Calculated properties

Formula  Symmetry  Case  expt.  Functional  Remark  Result
WMoS2Se2  Pm  -  -  PBE+D3(BJ)  doubtful  mean electron mass 0.55 m_e
ordered Ga₀.₅Al₀.₅N  P3m1  -3% (0001) biaxial strain  -  HSE06@PBE  -  computed smallest direct gap 4.335 eV
HfSi₂GeO₈  Cm  -  -  DFT-LDA  doubtful: it includes the strain energy of another functional's geometry  energy of formation -2.8 eV/atom
BiNiSe₃  C2/m  at a pressure of 4.5 GPa  -  DFT-LDA  -  density of states within about 0.2 eV of the Fermi level 0.516 states/eV per atom
Nb₃VCN₃  Pmm2  uniaxial strain ε = +1% along [010]  -  PET-OMAD-S (machine-learned potential)  -  volume 10 Å³/atom
LiBiGe₂O₆  P4/mmm  -  -  r²SCAN  without LO-TO splitting  top optical phonon 882 cm-1
HfCoSi  F4̄3m  -2.25% (110) biaxial strain  -  GGA-PBEsol  -  volume 15 Å³/atom
KAu₃S₂  C2/m  -  -  GGA-PBE  -  mean electron mass 0.37 m_e
ordered Mg₀.₅Zn₀.₅SiO₃  R3  at the lattice parameters of MgZnGe₂O₆  -  GGA-PBE  -  mean electron mass 0.31 m_e
Pb2SnO4  P42/mbc  -1.2% biaxial strain in the (100) plane  -  GGA-PBE  -  volume 18 Å³/atom
TiAl  P4/mmm  at the lattice parameters of MnAl  -  GGA-PBE  -  resistivity times mean free path, ρλ (in the basal plane) 6.670 10⁻¹⁶ Ω m²; resistivity times mean free path, ρλ (along c) 10.09 10⁻¹⁶ Ω m²
CaB₂PtO₆  R3̄  +1.5% (101̄0) biaxial strain  -  SevenNet-l3i5 (machine-learned potential)  -  volume 11 Å³/atom
GaAlNAs  R3m  uniaxial strain ε = -1% along [0001]  -  GGA-PBE  -  mean transverse strain 0.274 %
GaN  -  ε = +1.5% along [112̄0], all other strain components zero  -  PET-OMat-S (machine-learned potential)  -  energy relative to the unstrained cell 2.839 meV/atom; uniaxial stress, positive in tension 5.003 GPa
AlSb  -  at the lattice parameters of GaSb  unstrained AlSb (F-43m): highest zone-centre phonon = 319 cm⁻¹ (infrared reststrahlen reflectivity)  RPBE  without LO-TO splitting  top optical phonon 302 cm-1
SnHgSeTe  Pmm2  uniaxial strain ε = -2% along [001]  -  SCAN  -  computed band gap 0.0 eV